Simulation summary

| formula | space group | method | remark | volume per atom [Å^3/atom] | measured |
|---|---|---|---|---|---|
| perovskite holmium cobaltite | - | GGA-PBEsol | - | 9.9 | volume 10.27 Å³/atom (diffraction) |
| Ca3Ga3TaSi2O14 | P321 | BLYP | - | 13.1 | volume 12.35 Å³/atom (diffraction) |
| C15 V2Ta | Fd-3m | PBE0 | - | 14.8 | volume 15.29 Å³/atom (diffraction) |
| chalcopyrite AgInSe2 | I-42d | HSE06 hybrid DFT | - | 28.3 | volume 27.00 Å³/atom (diffraction) |
| PrFe4P12 | Im-3 | r²SCAN0 | - | 13.7 | volume 14.03 Å³/atom (diffraction) |
| Fe2CoGa | F-43m | r²SCAN+D3 | - | 11.6 | Fe2CoGa (Fm-3m): volume 11.99 Å³/atom (diffraction) |
| Cd6Yb | I23 | PBE0 | - | 23.3 | volume 22.76 Å³/atom (diffraction) |
| Eu3S4 | I-43d | optB86b-vdW | - | 21.9 | volume 20.52 Å³/atom (diffraction) |
| nickel carbonate (NiCO3) | R-3c | vdW-DF2 | - | 9.7 | volume 8.98 Å³/atom (diffraction) |
| In3Ru | P42/mnm | PBE0 | - | 22.3 | - |
| Ag2RbSbS4 | P3221 | r²SCAN0 | - | 26.9 | volume 26.49 Å³/atom (diffraction) |
| 1:2 ordered perovskite barium magnesium niobate | - | HSE06 hybrid DFT | - | 13.6 | volume 13.65 Å³/atom (diffraction) |
| beta-sodium disulfide | - | MACE-MPA-0 (a learned potential that was trained on PBE), at its own relaxed structure and not DFT's | - | 22.8 | Na2S2 (R-3m): volume 26.23 Å³/atom (diffraction) |
| thorium oxysulfide (ThOS) | P4/nmm | rev-vdW-DF2 | - | 17.7 | volume 17.66 Å³/atom (diffraction) |
| copper iron selenide (CuFeSe2) | P-42m | r2SCAN meta-GGA | - | 21.4 | CuFeSe2 (P-42c): volume 21.12 Å³/atom (diffraction) |
| iridium triarsenide (IrAs3) | Im-3 | r²SCAN+D3 | - | 19.0 | volume 18.97 Å³/atom (diffraction) |
| Mn2BaP2 | I4/mmm | HSEsol | - | 21.3 | volume 21.29 Å³/atom (diffraction) |
| Zn2MoO7Se | P21 | revPBE | it relaxed far from the starting structure | 18.7 | volume 13.87 Å³/atom (293 K, diffraction) |
| 211 MAX phase AlNb2C | - | r²SCAN-L | - | 14.5 | - |
| NbMn2 | P63/mmc | r2SCAN meta-GGA | - | 14.7 | - |
| Tl6SeI4 | P4/mnc | rVV10 | - | 38.1 | volume 37.04 Å³/atom (diffraction) |
| KAsSe2 | Cc | HSE06 hybrid DFT | - | 33.5 | KAsSe2 (P1): volume 30.79 Å³/atom (diffraction) |
| zircon-type cerium vanadate | - | revTPSS | - | 14.6 | volume 14.62 Å³/atom (diffraction) |
| rock salt lanthanum phosphide | - | rVV10 | - | 28.2 | volume 27.34 Å³/atom (diffraction) |
| Bi2Cs3I6Cl3 | P-3m1 | rev-vdW-DF2 | - | 41.9 | - |
| γ′-Fe4N | Pm-3m | r2SCAN meta-GGA | - | 10.9 | Fe4N (P-43m): volume 10.89 Å³/atom (diffraction) |
| CrB-type scandium monosilicide | - | RPBE | - | 18.6 | - |
| tetragonal iron telluride | - | r²SCAN+rVV10 | - | 25.1 | FeTe (P63/mmc): volume 17.67 Å³/atom (diffraction) |
| Pb2VO8Se2Cl | P21 | rVV10 | - | 16.1 | volume 15.75 Å³/atom (293 K, diffraction) |
| CuSe3Br | Pmna | HSE06 hybrid DFT | - | 27.0 | volume 24.80 Å³/atom (diffraction) |
| InSb2Se4Br | C2/m | rev-vdW-DF2 | - | 27.7 | volume 27.35 Å³/atom (293 K, diffraction) |
| CsCl-type IrZr | - | PBE0 | - | 17.8 | volume 18.26 Å³/atom (diffraction) |